intermetallic La2Ni3Sn in P-6m2
functional: HISS
theoretical electronic band gap: 0.00 eV

cesium vanadium sulfide (CsVS2) in C2/c
functional: MS-PBEl
theoretical electronic band gap: 0.58 eV

Mg2CdZnTe4 in P-4m2
functional: DD-RSH-CAM+SOC
theoretical electronic band gap: 2.55 eV

ordered Sr0.5Ca0.5Te3 in P-4
functional: TASK
theoretical electronic band gap: 1.07 eV

K4NiP2S8 in P-1
functional: HSE06
theoretical electronic band gap: 3.08 eV

Hg2STe in Pmn21, at 1.5 GPa
functional: optB88-vdW
theoretical electronic band gap: 0.00 eV

LiSrSb in P-6m2
functional: rSCAN
theoretical electronic band gap: 0.63 eV

ordered Ga0.75Al0.25N in Amm2
functional: r2SCAN
theoretical electronic band gap: 2.66 eV
experimental value: Ga0.75Al0.25N (alloy, P63mc): band gap = 3.95 eV (film, 106 nm, 300 K, spectroscopic ellipsometry)

VRhGe in F-43m, on the lattice of VCoGe
functional: CAM-B3LYP
theoretical electronic band gap: 3.87 eV

alarsite (aluminum arsenate), (0001) plane strained biaxially by -0.75%
functional: r2SCAN
theoretical electronic band gap: 5.05 eV

cesium rubidium rhodium fluoride (Cs2RbRhF6) in R-3
functional: HSE06
theoretical electronic band gap: 4.71 eV

AuBO2 in Cc
functional: GW (G0W0@r2SCAN)
theoretical electronic band gap: 2.73 eV

C40 CrSi2 in P6222, -3% biaxial strain in the (0001) plane
functional: AM05
theoretical electronic band gap: 0.43 eV
experimental value: unstrained CrSi2 (P6222): band gap = 0.36 eV (single crystal, indirect, optical)

CaTlInBrCl3 in Cm
functional: evGW0@r2SCAN
theoretical electronic band gap: 5.16 eV

HfZrCSb in P-6m2
functional: HSE06
theoretical electronic band gap: 0.00 eV

rock-salt strontium oxide, under uniaxial strain of +1% in the [110] direction, other dimensions fixed
functional: DD-PBE0
theoretical electronic band gap: 5.54 eV
experimental value: unstrained SrO (Fm-3m): band gap = 5.77 eV

Cd5SSe4 in I-4
functional: r2SCAN+D3(BJ)-ATM
theoretical electronic band gap: 1.15 eV

AcAg2BS4 in I222, -2.4% uniaxial strain along [100]
functional: HSE06
theoretical electronic band gap: 1.55 eV

intermetallic ZrAuCuIn in F-43m, using the ZrIrCuIn cell parameters
functional: r2SCAN
theoretical electronic band gap: 0.00 eV

stannite Ag2CdSnS4, using the Ag2ZnSnS4 cell parameters
functional: LDA
theoretical electronic band gap: 0.27 eV

beryllium cadmium zinc sulfide (BeCd2ZnS4) in R3m
functional: LAK
theoretical electronic band gap: 2.41 eV

AcSCl in F-43m, biaxially strained by +1% in the (111) plane, cell otherwise fixed
functional: PBEsol
theoretical electronic band gap: 3.60 eV

3C-aluminum nitride, -3% axial strain in the [110] direction
functional: r2SCAN
theoretical electronic band gap: 3.71 eV
experimental value: unstrained AlN (zinc blende, F-43m): band gap = 5.34 eV (indirect)

SrAl2S4 (strontium thioaluminate) in I422
functional: GW (G0W0@r2SCAN)
theoretical electronic band gap: 5.74 eV

zinc germanide (Zn2Ge) in Fm-3m
functional: MS0
theoretical electronic band gap: 0.00 eV

scandium iridium gold boride (ScIr2AuB2) in Cmmm
functional: HSE06
theoretical electronic band gap: 0.00 eV

Al4N3Sb in Pm
functional: HSE06
theoretical electronic band gap: 0.00 eV

ordered In0.4Ga0.4Al0.2As in I-4m2, using the In2Ga2AlSb5 cell parameters
functional: HISS
theoretical electronic band gap: 0.00 eV

Ca4PBiBrCl in P2/m
functional: r2SCAN+D3(BJ)-ATM
theoretical electronic band gap: 0.99 eV

CdI2-type vanadium ditelluride, (0001) plane strained biaxially by -3%
functional: r2SCAN+D3(BJ)+SOC
theoretical electronic band gap: 0.00 eV

calcium palladium platinum hydride (Ca2PdPtH8) in C2/m
functional: r2SCAN
theoretical electronic band gap: 1.42 eV

cesium gold copper arsenide (Cs4AuCuAs2) in C2/m
functional: AM05
theoretical electronic band gap: 0.92 eV